Simulation summary

AlBNP [P-6m2], +3% shear strain between [1-100] and [11-20]
functional: PET-MAD-S 1.6+D3(BJ) (machine-learned potential)
remark: without LO-TO splitting
highest zone-center phonon: 1052 cm-1

VTi₂C₂N [P3̄m1]
functional: DFT-PBEsol
volume: 9.3 Å³/atom

ordered Si₀.₅Ge₀.₅ [Imm2], +1% biaxial strain parallel to (010), zero out-of-plane strain
functional: DFT-PBEsol
hole mass (harmonic mean over directions): 0.136 m_e
energy relative to the unstrained cell: 2.506 meV/atom
mean in-plane stress, positive in tension: 1.953 GPa

Ti₇Nb₂ [P6̄m2], under uniaxial strain of +1.6% in the [0001] direction
functional: PET-OMat-S (machine-learned potential)
volume: 17.7 Å³/atom

SrAgSF [P4/nmm]
functional: DFT-PBEsol
volume: 18.2 Å³/atom

LiInPb₂O₆ [Pmm2]
functional: DFT-PBEsol
formation energy: -1.10 eV/atom

Na6ZnSb2 [C2/m]
functional: r2SCAN+rVV10
density of states within about 0.2 eV of the Fermi level: 0.255 states/eV per atom

WC-type MoP, (0001) plane strained biaxially by +1%
functional: LAK
density of states within about 0.2 eV of the Fermi level: 0.386 states/eV per atom
mean Fermi velocity: 6.129 10⁵ m/s

TiCu [P4/nmm], (001) plane strained biaxially by -1.5%
functional: DFT (LDA)
lowest optical phonon at the zone centre (negative if imaginary): 195.5 cm⁻¹

WNbS₄, two-dimensional crystal
functional: revPBE
density of states within about 0.2 eV of the Fermi level: 0.440 states/eV per atom

BaPbSn₂O₆ [Amm2], (001) plane strained biaxially by +0.8%
functional: vdW-DF-C09
volume: 14.4 Å³/atom

Bi₂Te₂Se, two-dimensional crystal, +0.75% in-plane biaxial strain
functional: PBE+D3
hole mass (harmonic mean over directions): 0.601 m_e
energy relative to the unstrained cell: 0.933 meV/atom
mean in-plane stress, positive in tension: 0.587 N/m

LaY₂LuO₆ [Pm]
functional: DFT-PBE
remark: doubtful: it includes the strain energy of another functional's geometry
formation energy: -3.51 eV/atom

Pt [Fm-3m]
functional: DFT-r2SCAN
volume: 15.4 Å³/atom
experiment: volume 15.09 Å³/atom (diffraction)

AlGaF6 [R-3], +2.25% biaxial strain in the (0001) plane, other dimensions held
functional: MACE-MPA-0 (machine-learned potential)
energy relative to the unstrained cell: 1.840 meV/atom
mean in-plane stress, positive in tension: 1.053 GPa

Hf₂HF [P4̄m2], pressure: 6 GPa
functional: DFT-PBEsol
density of states within about 0.2 eV of the Fermi level: 0.484 states/eV per atom
mean Fermi velocity: 3.366 10⁵ m/s

FeAl [Pm3̄m], (001) plane strained biaxially by +1.6%
functional: EAM (force field)
remark: without LO-TO splitting
highest zone-center phonon: 258 cm-1

Ge2SeTe, sheet
functional: r2SCAN+rVV10
remark: doubtful
electron effective mass: 0.59 m_e

Co3Si [P63/mmc], spins alternating (0001) planes
functional: DFT-PBEsol
density: 8.434 g/cm³
mean distance to the nearest neighbour: 2.407 Å

Ca₃ZrHf₂O₉ [P4/mmm]
functional: SevenNet-0 (machine-learned potential)
volume: 14.0 Å³/atom

K2NiF4-type Rb₂MgF₄
functional: HSE06@PBE
calculated band gap: 8.72 eV

Sc2Ta2Al3GaSi4 [C2]
functional: DFT-PBE
shortest distance from Ga to its first shell of neighbours: 2.692 Å
longest distance from Ga to its first shell of neighbours: 3.452 Å

Hf5Zr3Si8 [C2]
functional: SevenNet-0 (machine-learned potential)
volume: 17.4 Å³/atom

AlGaHfMoO8 [Cm], -2.4% biaxial strain in the (010) plane
functional: DFT-r2SCAN
volume: 11.8 Å³/atom